DFT results

Calculations on La2MgNiO6 [R-3] with HSE06 yield a calculated band gap Eg of 2.7 eV. With DD-RSH-CAM with spin-orbit coupling, we obtain for SrCaLaBiO6 [Pc] a calculated band gap Eg of 5.2 eV. With G0W0 with spin-orbit coupling, we obtain for matlockite (PbClF) [P4/nmm] a calculated band gap Eg of 5.1 eV. In the lab, it shows a band gap of 5.2 eV (single crystal, reflection spectroscopy). With HSE06, we obtain for CdZnGe2P4 [I-4] a calculated band gap Eg of 1.9 eV. Calculations on ZnInAlTe4 [I-4] with HSE06 yield a calculated band gap Eg of 1.9 eV. Calculations on NdVO3 [Pnma] with HSE06 (remark: 4f levels left out) yield a calculated band gap Eg of 2.8 eV. With HSE06, we obtain for Li6Zn3(BO3)4 [P-1] a calculated band gap Eg of 5.6 eV. Calculations on Li3Zn2SbO6 [C2/m] with HSE06 yield a calculated band gap Eg of 4.5 eV. With r²SCAN, we obtain for MgSb2Te4 [R-3m] a calculated band gap Eg of 0.8 eV. Calculations on BaCu2Se3 [Cmcm] with HSE06 yield a calculated band gap Eg of 0.5 eV. With revTPSS, we obtain for MnNi4 [I4/m] a calculated band gap Eg of 0.0 eV. Calculations on orthorhombic SiSe2 with an optimally tuned hybrid with spin-orbit coupling yield a calculated band gap Eg of 3.5 eV. In experiments on SiSe2 (phase not stated), the band gap is 2.4 eV. With HSE06, we obtain for YInTe3 [Cmc2_1] a calculated band gap Eg of 1.4 eV. Calculations on Y7Pd2Te2 [Imm2] with r²SCAN+rVV10 yield a calculated band gap Eg of 0.0 eV. Calculations on Ag3SbO4 [P4_122] with HSE06 yield a calculated band gap Eg of 1.1 eV. With PBE0, we obtain for Pb8Ge7MoF48 [P-1] a calculated band gap Eg of 3.3 eV. Calculations on SrGa2B2O7 [Cmcm] with r²SCAN yield a calculated band gap Eg of 4.8 eV. Calculations on Cu2Al2SeS3 [C2] with DD-r²SCANH with spin-orbit coupling yield a calculated band gap Eg of 3.2 eV. Calculations on Cu2InBSe4 [I-42m] with HSE06 yield a calculated band gap Eg of 0.8 eV. With DD-r²SCANH with spin-orbit coupling, we obtain for rutile GeO2 [P4_2/mnm] a calculated band gap Eg of 5.0 eV. In the lab, it shows a band gap of 4.68 eV (rutile, 10 K, optical absorption). With HSE06, we obtain for In31MoTe16S32 [Cm] a calculated band gap Eg of 1.6 eV. With HSE06, we obtain for Sc6AsS3 [P2_1/m] a calculated band gap Eg of 0.0 eV. With HSE06, we obtain for CdAlSbTe [Pmn2_1] a calculated band gap Eg of 1.8 eV. Calculations on BaGaBi2 [Cmcm] with r²SCAN yield a calculated band gap Eg of 0.0 eV.